First-principles data

Ti$_2$SrBaO$_6$ [Pm] (under 4 GPa) was studied in PBE+U (remark: doubtful), where its volume per atom equals 12.5 Å^3/atom.
Within r²SCAN, PbCu$_2$O$_2$ [C2/c] (-2.25% biaxial strain in (010), no Poisson relaxation) is found to have a theoretical smallest direct gap of 0.886 eV. Measurements on unstrained PbCu2O2 (C2/c) find a band gap of 1.7 eV (powder, optical measurement).
4H-SiC ((11$\bar{2}$0)-plane biaxial strain: -0.8%) was studied in PBEsol, where its volume per atom equals 10.3 Å^3/atom. As measured, unstrained SiC (24-layer polytype, R3m) has a volume of 10.37 Å³/atom (diffraction).
Hg2AsI [R3m] was studied in SevenNet-0 (machine-learned potential), where its ΔE$_f$ equals -0.16 eV/atom.
W3Mo2Si10 [C2/m] (+1% uniaxial strain along [001]) was studied in PBEsol, where its longest Si bond length in the first coordination shell equals 2.640 Å and its average lateral strain equals -0.181 %.
Fe [Im$\bar{3}$m] (initial structure: Fmmm) was studied in WC, where its N(E) within ~0.2 eV of E$_F$ equals 0.943 states/eV per atom, its mean magnitude of the group velocity on the Fermi surface equals 4.360 10⁵ m/s, its spin polarization near E$_F$ equals 38.99 % and its maximum local spin moment equals 2.052 Bohr magnetons. Experimentally, it has an ordered moment of 2.18 μB (for Fe, net of 3d and 4s parts, neutron diffraction).
Within PBE, Al$_4$CuRh [P4/mmm] is found to have a N(E) within ~0.2 eV of E$_F$ of 0.466 states/eV per atom.
Within MACE-MPA-0 (machine-learned potential), MoFePSb [P3m1] is found to have a polycrystalline shear modulus in the Voigt-Reuss-Hill approximation of 56.50 GPa, a Hill Young's modulus E$_H$ of 146.4 GPa, a second-order elastic constant C$_{11}$ of 174.2 GPa, a second-order elastic constant C$_{12}$ of 65.54 GPa, a second-order elastic constant C$_{13}$ of 103.5 GPa and a second-order elastic constant C$_{33}$ of 195.3 GPa.
ZnSiN2 [R3m] was studied in LDA, where its volume per atom equals 10.2 Å^3/atom.
Within HSE06@PBE, Ge$_3$Si$_3$N$_8$ [R3] ((0001)-plane biaxial strain: +0.8%) is found to have a theoretical band gap of 4.51 eV.
Within PBE+D3(BJ), ZnMg$_3$O$_4$ [Cmmm] (under uniaxial strain of -2.4% in the [010] direction) (remark: doubtful) is found to have a hole effective mass m$_h$* harmonically averaged over directions of 1.318 m₀.
TlNaO [P6$_3$mc] ((0001)-plane biaxial strain: +0.5%) was studied in PBE0@PBE, where its theoretical band gap equals 2.43 eV.
Within GW (G₀W₀@PBE), SnSiO4 [Cmmm] is found to have a theoretical band gap of 4.14 eV.
AlB2N2P [Cm] (-1% uniaxial strain along [001]) was studied in PBE+D3(BJ) (remark: without LO-TO splitting), where its highest optical phonon frequency at Γ equals 1378 1/cm.
Nb$_3$Ta$_2$C$_2$N$_3$ [Amm2] was studied in PBEsol, where its N(E) within ~0.2 eV of E$_F$ equals 0.494 states/eV per atom.
LaYCuS4 [I4mm] (at 10 GPa) was studied in PBEsol, where its N(E) within ~0.2 eV of E$_F$ equals 0.163 states/eV per atom.